DFT results

Pb4SeTe3 in R-3m, -1.5% uniaxial strain along [11-20] | GFN1-xTB (tight binding) | volume 28.9 Å³/atom
Pd4SiGe3 in No. 11, at 6 GPa | PBEsol | volume 14.9 Å³/atom
Ag2InGaO4 in No. 187 | PBE | volume 13.9 Å³/atom
Mo3ReS8 in Pmm2, +1% uniaxial strain along [010] | GFN1-xTB (tight binding) (remark: doubtful: it relaxed to a cell whose proportions differ from the given one's by over 8%) | volume 17.9 Å³/atom
bcc Mg | PET-OMAD-S (machine-learned potential) | volume 22.4 Å³/atom; vs experiment: Mg (P63/mmc): volume 23.79 Å³/atom (diffraction)
Au2CuIn3Sn6 in P3m1, +1.6% biaxial strain in the (0001) plane | PBEsol | volume 24.9 Å³/atom
HfNb3Se5O3 in No. 25 | SevenNet-l3i5 (machine-learned potential) | volume 20.4 Å³/atom
Mo9PtNiCu in No. 99, +0.8% biaxial strain in the (001) plane | MACE-MPA-0 (machine-learned potential) | volume 15.0 Å³/atom
ZrNbN2 in No. 123, +3.6% biaxial strain in the (001) plane | MACE-MPA-0 (machine-learned potential) | volume 12.2 Å³/atom
cubic perovskite CsCdBr3 | MACE-MPA-0 (machine-learned potential) | volume 36.0 Å³/atom; vs experiment: volume 30.28 Å³/atom (diffraction)
TaTiSi2 in No. 47 | r2SCAN | volume 15.0 Å³/atom
In7GaGeSe7 in No. 156 | vdW-DF-C09 | volume 28.0 Å³/atom
TaWN2 in Pmm2, +1.5% biaxial strain in the (100) plane | PET-OMat-S (machine-learned potential) | volume 10.9 Å³/atom
α-Si3N4 | PBEsol | volume 10.5 Å³/atom; vs experiment: volume 10.49 Å³/atom (diffraction)
Si3C2 in No. 8, +0.8% uniaxial strain along [010] | MEAM (force field) (remark: doubtful: it relaxed to a cell whose proportions differ from the given one's by over 8%) | volume 12.0 Å³/atom
Al2AsBi in No. 160 | PBEsol | volume 27.2 Å³/atom
GdCo6Ni3As5 in No. 194 | PBE+U | volume 14.2 Å³/atom
MgHf2O5 in Cmcm, -1% biaxial strain in the (010) plane | PBEsol | volume 12.9 Å³/atom
In4SbAs3 in No. 215 | GFN1-xTB (tight binding) | volume 29.7 Å³/atom
TiCoNi2Al2 in No. 38, at 8 GPa | PBEsol | volume 11.7 Å³/atom
GeSiO4 in No. 5, at 4 GPa | vdW-DF-cx | volume 13.1 Å³/atom
InAlAsSb in No. 6, +1.5% uniaxial strain along [100] | PBEsol | volume 28.8 Å³/atom
La3In4Ge in No. 140 | PBEsol | volume 27.3 Å³/atom
InGa3O6 in No. 146 | PBEsol | volume 10.4 Å³/atom
MgZnTe2O8 in No. 3 | PBE | volume 11.6 Å³/atom
B11 ZrAg | LDA | volume 18.9 Å³/atom; vs experiment: volume 19.85 Å³/atom (diffraction)
Nowotny–Juza LiMgAs, +1.5% uniaxial strain along [001] | SevenNet-l3i5 (machine-learned potential) | volume 20.1 Å³/atom
InLiO in No. 123, +1% biaxial strain in the (001) plane | MACE-MPA-0 (machine-learned potential) | volume 13.8 Å³/atom
BaClI in No. 216 | PBEsol | volume 39.5 Å³/atom
B2 MgAu in Pm-3m | SCAN | volume 17.1 Å³/atom; vs experiment: volume 17.48 Å³/atom (diffraction)
Tl2Te5 in I4/m | PBEsol | volume 33.5 Å³/atom
PdSe in No. 84 | SevenNet-l3i5 (machine-learned potential) | volume 20.6 Å³/atom; vs experiment: PdSe (P42/mbc): volume 19.50 Å³/atom (153 K, diffraction)